Computed values

## MgZnO2 [Pmc21]
hybrid DFT (HSE06) results
magnetic moment per atom: 0.00 μB per atom

## Be4S3Se [P6_3mc], S-site P
the study of a defect (r2SCAN, along one configuration coordinate) results
acceptor emission bandwidth at RT: 0.45 eV
HR factor of the defect: 7.4

## Li5Al3Se6Br2 [I-43m]
r2SCAN+rVV10 results
mass per unit volume: 3.37 g/cm^3
formation energy with respect to competing phases: 10 meV/atom
atomisation energy per atom: 3.77 eV per atom

## (11-2) CeO8V2Zn surface [C2/m]
DFT (r2SCAN) results
surface formation energy: 0.44 J/m2

## Ir5Ni10OsTe32 [C2/m]
DFT (r2SCAN) results
bulk modulus K: 43 GPa

## (001) Ba2KNa3O4 surface [P2_1/m]
r2SCAN+rVV10 results
semilocal ionization energy: 1.98 eV
electron affinity E_ea calculated with a semilocal XC functional: -1.12 eV

## Al4Si [I4/m]
DFT (r2SCAN) results
formation energy: 0.12 eV per atom

## Cr2Mn3O12Sc4 [I4_1/amd]
DFT (r2SCAN) results
bulk modulus K: 166 GPa

## Al4B12Co26LaLiNi14 [R3m]
DFT (r2SCAN) results
formation energy: -0.23 eV per atom

## LuAlO3 [Pnma], (010) surface
DFT (r2SCAN) results
surface formation energy: 1.75 J/m2

## F6O2RuV [C2]
r2SCAN+rVV10 results
V/N: 11.5 A^3/atom

## (110) lambda-ditantalum pentoxide surface [Pbam]
DFT (r2SCAN) results
IP: 6.82 eV

## Be24C9N4 [I4/m]
DFT (r2SCAN) results
mass per unit volume: 2.50 g/cm^3
formation energy with respect to competing phases: 41 meV/atom
atomisation energy per atom: 5.32 eV per atom

## AlCo2V [Fm-3m]
DFT (r2SCAN) results
largest atomic magnetic moment: 1.12 μB
magnetization: 0.50 T
modulus of the electron spin polarization P(E_F): 100 %
min(E_non-FM) − E_FM: 98 meV per magnetic atom
expt.: ordered moment = 0.92 μB (for Co), saturation moment per atom = 0.412 μB (L2_1/B2, partial B2 disorder)

## BaGe4O9 [P321]
DFT (r2SCAN) results
r2SCAN-calculated ε_inf: 3.24

## ZnBeS2 [Pmn21]
DFT (r2SCAN) results
magnetic moment per atom: 0.00 μB per atom

## AlB3SnTi3 [P-6m2]
DFT (PBEsol) results
shear modulus G: 122 GPa
tensile modulus: 288 GPa

## TlAgZnSiS4 [I-4]
r2SCAN+rVV10 results
bulk modulus K: 53 GPa

## (11-21) CuSb surface [P6_3/mmc]
DFT (PBEsol) results
surface formation energy: 0.74 J/m2

## (-121) La5NSe4 surface [P-1]
DFT (r2SCAN) results
surface formation energy: 0.57 J/m2

## Mo2Ir2N [P63/mmc]
DFT (r2SCAN) results
V/N: 12.8 A^3/atom

## NbRh2Sn [I4/mmm]
DFT (r2SCAN) results
bulk modulus K: 213 GPa

## Ba3B12Se2 [I4/mmm]
DFT (r2SCAN) results
computed bandgap energy: 0.38 eV

## Al9Ba2 [R-3c]
r2SCAN, from the Fermi surface results
average Drude plasma frequency: 3.62 eV

## VFeB6 [Pmn21]
DFT (r2SCAN) results
shear modulus G: 228 GPa
tensile modulus: 538 GPa

## HfLa2O7Th [Cmcm]
r2SCAN+rVV10 results
V/N: 15.0 A^3/atom

## (102) CuGaP4Si2 surface [I-42m]
r2SCAN+rVV10 results
IP: 5.20 eV

## As2BeSr2 [P4_2/mcm]
r2SCAN+rVV10 results
computed bandgap energy: 0.60 eV

## diopside-type CaGe2MgO6
DFT (r2SCAN) results
mass per unit volume: 4.28 g/cm^3
formation energy with respect to competing phases: -18 meV/atom
atomisation energy per atom: 5.32 eV per atom

## CuLaPd5Sn [P4/mmm]
DFT (r2SCAN) results
mass per unit volume: 10.39 g/cm^3
formation energy with respect to competing phases: 45 meV/atom
atomisation energy per atom: 4.53 eV per atom
Fermi-level density of states: 0.24 per eV per atom

## AgFeS2 [Pna21]
DFT (r2SCAN) results
largest atomic magnetic moment: 3.39 μB
magnetization: 0.00 T
min(E_non-FM) − E_FM: -505 meV per magnetic atom

## CrGa2La3O9 [C2], ion: O, by: vacancy, directions: 3
r2SCAN+U (on a learned potential's structures, which DFT didn't relax again where its forces were small, with any size correction from that potential's own relaxations) results
remark: here with no correction for the supercell's size
3D O vacancy migration barrier: 0.45 eV